Computed values

Cl8MoSb (space group Immm)
functional: r2SCAN+U+rVV10
formation energy: -0.91 eV per atom

AlCuF5 (space group Pmma)
functional: r2SCAN
formation energy: -2.96 eV per atom

KPTc (space group P4/nmm)
functional: r2SCAN+rVV10
formation energy: -0.46 eV per atom

CrF6Mo (space group R-3)
functional: r2SCAN
formation energy: -2.86 eV per atom

Ni5Sb (space group C2/m)
functional: PBEsol
formation energy: -0.09 eV per atom

Cl3H4N (space group R3m)
functional: r2SCAN+D4
formation energy: -0.55 eV per atom

TiAu (space group P4/nmm), no spin
functional: r2SCAN
formation energy: -0.36 eV per atom

LuNi2SnY (space group Pmmn)
functional: r2SCAN
formation energy: -0.58 eV per atom

N6Sr (space group C2/c)
functional: r2SCAN+rVV10
formation energy: -0.24 eV per atom
expt.: N6Sr (Fddd): formation enthalpy = 8.8 kJ/mol (298 K)

B2 CoTi, ISPIN = 1
functional: r2SCAN
formation energy: -0.25 eV per atom
expt.: CoTi (Pm-3m): formation enthalpy = -82.6 kJ/mol (298 K, direct synthesis calorimetry)

MgPRb (space group P4/nmm)
functional: r2SCAN+rVV10
formation energy: -0.80 eV per atom

F5FeRb (space group Immm)
functional: r2SCAN+U
formation energy: -2.50 eV per atom